We ran PBEsol+DMFT on trigonal Ga₈Mn₃Hf (P3m1, No. 156) (at 6 GPa) and found that its largest persistent d-electron local moment in the paramagnet is 3.473 Bohr magnetons and its largest instantaneous d-shell magnetic moment is 3.629 Bohr magnetons.
When YCu2BiO2Se2 (Cmm2) (P4mm order) is calculated with HSE06, the lattice parameter along the a axis is 3.890 Å, the c is 8.896 Å, the volumetric mass density is 7.586 g cm⁻³ and the mean nearest-neighbour distance is 2.384 Å.
When LiLuCl4 (I41/a) (+1.2% biaxial strain in the (100) plane) is calculated with HSE06, the theoretical min. direct gap is 6.283 eV.
When triclinic C₁₈H₁₈Br₂N₂O₂ (P1̄, No. 2) (at 2 GPa) is calculated with rVV10, the harmonic mean of the directional hole effective masses is 1.918 mₑ.
We ran LDA on tetragonal Al₃Ni₄W (I4/mmm, No. 139) and found that its near-Fermi-level density of states (DOS, window half-width ≈ 0.2 eV) is 0.528 states/eV per atom.
When CdGe2ZnO4 (Cmmm) is calculated with r2SCAN, the E_form is -0.93 eV/atom.
When R-Nb2O5 (C2/m) is calculated with r2SCAN, the electron effective mass is 0.65 mₑ. As measured, Nb2O5 (α) has an electron mass of 4 m_e (oxygen-deficient, n-type, Seebeck effect).
We ran PET-OMat-S (machine-learned potential) on tetragonal MoGd₂O₂ (I4/mmm, No. 139) and found that its mean atomic volume is 21.9 Å^3/atom.
When cubic ZnCa₂Ge (Fm3̄m, No. 225) is calculated with PBEsol, the mean atomic volume is 23.1 Å^3/atom.
When monoclinic TeS₃O₈ (C2, No. 5) is calculated with HSE06+BSE, the binding energy Eb of the lowest-energy direct exciton is 2.887 eV and the spectral position of the lowest-energy bright exciton is 2.914 eV.
When cubic Hg₄FeHf (F4̄3m, No. 216) is calculated with PBEsol, the mean atomic volume is 20.1 Å^3/atom.
When Fe10CoPd (C2/m) (+2% uniaxial strain along [010], other dimensions held) is calculated with r²SCAN+rVV10, the near-Fermi-level density of states (DOS, window half-width ≈ 0.4 eV) is 0.554 states/eV per atom, the degree of spin polarisation around EF is -54.30 % and the maximum spin magnetic moment on a single atom is 3.041 Bohr magnetons.
When rhombohedral CS₁₄ (R3̄m, No. 166) (at 0.5 GPa) is calculated with r²SCAN+D3(BJ), the theoretical min. direct gap is 2.742 eV.
When tetragonal Ni₆GaZr (P4/mmm, No. 123) is calculated with HISS, the theoretical band gap is 0.00 eV.
We ran PET-OMat-S (machine-learned potential) on orthorhombic ordered CdSn₀.₅Ge₀.₅As₂ (Ama2, No. 40) and found that its E_form is -0.05 eV/atom.
When tetragonal InCo₂MnN (P4/mmm, No. 123) (-0.8% uniaxial strain parallel to [001]) is calculated with HSE06, the maximum spin magnetic moment on a single atom is 3.628 Bohr magnetons.
When trigonal PdCoSrO₆ (P3̄1m, No. 162) (+2% [0001] uniaxial strain, lateral dimensions fixed) is calculated with PET-OMat-S (machine-learned potential), the strain-induced change in total energy is 1.664 meV/atom and the tension-positive uniaxial stress is 2.095 GPa.
We ran WC on cubic ScSrBa₂O₆ (Fm3̄m, No. 225) (at 4 GPa) and found that its near-Fermi-level density of states (DOS, window half-width ≈ 0.2 eV) is 1.473 states/eV per atom.
We ran PBEsol+DMFT on triclinic NiCu₂Co₂ (P1̄, No. 2) (P1̄ configuration, 61% heteroatomic pairs) and found that its largest persistent d-electron local moment in the paramagnet is 1.078 Bohr magnetons, its largest instantaneous d-shell magnetic moment is 1.653 Bohr magnetons and its mass enhancement factor is 2.609.
When monoclinic CdAl₇Ir₂Sr₂ (P2/m, No. 10) is calculated with PBEsol, the E_form is -0.46 eV/atom.
We ran r²SCAN+rVV10 on MoO₃-II (P2₁/m, No. 11) and found that its lattice parameter along the a axis is 3.902 Å, its b-axis lattice constant is 3.687 Å, its c is 7.038 Å, its volumetric mass density is 4.858 g cm⁻³, its mean nearest-neighbour distance is 1.760 Å and its lattice angle β of the conventional cell is 103.6 °. Experimentally, it has a = 3.954, b = 3.687, c = 7.095 Å (on the paper's own axes). Experimentally, MoO3 (Pnma) has a density of 4.69 g/cm³ (298 K).
We ran r2SCAN on monoclinic ordered Sc₂Ni₃Sn₀.₅Ge₁.₅ (Pm, No. 6) (at 4.5 GPa) and found that its mean atomic volume is 14.8 Å^3/atom.
When tetragonal Ir₉CrV₂ (P4/mmm, No. 123) is calculated with HSE06, the mean atomic volume is 13.7 Å^3/atom.
When monoclinic Cu₃CdPd (C2/c, No. 15) is calculated with PBEsol, the lowest zone-center optical phonon frequency (negative if imaginary) is 41.57 cm^-1.
We ran rev-vdW-DF2 on CaAt2 (P-3m1) (+3% biaxial strain in the (0001) plane, other dimensions held) and found that its harmonic mean of the directional hole effective masses is 0.540 mₑ, its strain-induced change in total energy is 8.006 meV/atom and its average in-plane stress (tensile positive) is 0.950 GPa.
We ran rev-vdW-DF2 on trigonal GeP₂O₆F₂ (P3̄, No. 147) (lattice fixed to that of TiP₂O₆F₂) and found that its electron effective mass is 0.84 mₑ.
We ran optPBE-vdW on GaSb (Pa-3) and found that its theoretical band gap is 0.00 eV. When GaSb (sphalerite, F-43m) is measured, the band gap is 0.7 eV.
We ran PBEsol+SOC on orthorhombic ReMgS₄ (Cmmm, No. 65) and found that its near-Fermi-level density of states (DOS, window half-width ≈ 0.2 eV) is 0.626 states/eV per atom, its maximum spin magnetic moment on a single atom is 0.576 Bohr magnetons and its largest magnitude of the atomic orbital moment μL is 0.069 Bohr magnetons.
We ran r2SCAN on monoclinic Ba₂GeO₄ (P2₁/c, No. 14) and found that its d_avg (Ba site to first-shell neighbours) is 2.817 Å.
When rhombohedral Zn₂Ag₂Pd (R3̄m, No. 166) is calculated with PET-OMat-S (machine-learned potential), the mean atomic volume is 15.9 Å^3/atom.
When Ba2AlPbS6 (P4/mmm) is calculated with PBEsol, the near-Fermi-level density of states (DOS, window half-width ≈ 0.2 eV) is 0.652 states/eV per atom.
When CoNi5 (P-62m) is calculated with PBEsol+SOC, the magnetization M is 0.82 μ_B/atom.